First-principles data

[DFT-r2SCAN] Ti4GeN3 (space group #194), neutral vacancy on the Ge sublattice, Ge-rich: E_f = 0.87 eV
[r²SCAN+rVV10] ordered CdSe0.25S0.75 (space group #31), interstitial Ga (remark: may include the filling of a band): Ga–host binding energy for a single guest atom = -2.27 eV
[DFT-r2SCAN] (201)-oriented TaTi2Si2 surface (space group #127): vacuum work function = 4.46 eV
[r²SCAN0] Ba3YMg8P8O32 (space group #147) (remark: the magnetic order is undecided): maximum atomic magnetic moment μ_max = 0.02 Bohr magnetons, μ_0M = 0.02 T
[the study of a defect (r²SCAN, against HSE06's band edges)] pyrochlore scandium pyrosilicate (space group #227), interstitial Cl: formation energy of the defect with the Fermi level at mid-gap, under growth conditions that favour it = 9.80 eV, interstitial formation energy at mid-gap (elemental reference) = 8.60 eV
[DFT-r2SCAN] (021)-oriented Pt3Sc2Si5 surface (space group #72): surface energy γ = 1.31 J m⁻²
[DFT-r2SCAN] wolfram: volume per atom = 15.9 Å3/atom [experimental value: volume 15.85 Å³/atom (diffraction)]
[DFT-PBEsol] Nb3AlC2 (space group P63/mmc), interstitial Cu: Cu–host binding energy for a single guest atom = -0.60 eV, ΔV on adding one Cu atom = 6.9 Å3, change in total cell magnetisation on addition of one copper atom = 0.00 Bohr magnetons
[r²SCANh] Al2GeTe (space group #122), neutral vacancy on the Te sublattice: change in net magnetic moment per vacancy = 0.00 Bohr magnetons
[r²SCAN, against HSE06's band edges] indium(II) sulfide (space group #58), Ge substituting for S: defect donor level below the conduction band edge = 1.35 eV, defect acceptor level above the valence band edge = 1.14 eV, distance of the deepest charge transition level from the closer band edge = 1.06 eV
[DFT-r2SCAN] ThMn2Si2 (space group I4/mmm), (116) surface: surface energy γ = 1.60 J m⁻²
[DFT-r2SCAN] AlW2Si3 (space group #99): minimum anti-site pair energy = 0.03 eV
[BEEF-vdW, on RPBE's structures] ZrNb3C4 (space group R-3m), (01-18) surface: BEEF-vdW oxygen adsorption energy E_ads = -0.238 eV
[DFT-PBEsol] (111)-oriented Zn2TiGe surface (space group #123): vacuum work function = 4.54 eV
[DFT-r2SCAN] ordered Sn0.5Ge0.5O2 (space group #65): volume per atom = 10.7 Å3/atom
[r²SCAN+rVV10] sinhalite (AlMgBO4): mass density = 3.49 g/cm3, energy relative to the most stable decomposition products = -12 meV per atom, cohesive energy (E_coh) = 6.38 eV atom⁻¹ [experimental value: density 3.49 g/cm³ (sinhalite)]
[DFT-r2SCAN] garnet-type W2Nd3Li3O12: modulus of rigidity (G) = 74 GPa, Young's modulus = 188 GPa
[DFT-r2SCAN] Hf2Co2Ga (space group Immm): net transport spin polarization along the majority-spin direction = 42 %, lowest intraband plasma frequency over all polarization directions = 2.77 eV, largest principal plasma frequency = 4.60 eV, resistivity scaling figure of merit ρ_0 × λ = 14.4 10⁻¹⁶ Ω m², ρλ along the best axis = 10.7 10⁻¹⁶ Ω m², worst-axis ρλ product = 25.4 10⁻¹⁶ Ω m²
[DFT-r2SCAN] Ga2Cu2Sm (space group #139): bulk modulus B_0 = 101 GPa
[DFT-HSE06] gallium germanium telluride (space group #166): computed min. direct gap = 0.90 eV, computed E_g (with SOC) = 0.81 eV
[DFT-r2SCAN] Ir7U4Ge6 (space group #229): maximum atomic magnetic moment μ_max = 2.08 Bohr magnetons, μ_0M = 0.00 T, modulus of the electron spin polarization P(E_F) = 0.00 %, E(lowest non-FM order) − E(FM) = -17 meV per magnetic atom
[DFT-r2SCAN] Pd2Mg4La (space group #136): mass density = 4.99 g/cm3, energy relative to the most stable decomposition products = 7 meV per atom, cohesive energy (E_coh) = 3.24 eV atom⁻¹, DOS(E_F) = 0.50 per eV per atom
[DFT-HSE06] AgGeSiP3 (space group #8): ΔH_f = -0.08 eV atom⁻¹
[DFT-PBEsol] dititanium nitride (space group #63): bulk modulus B_0 = 166 GPa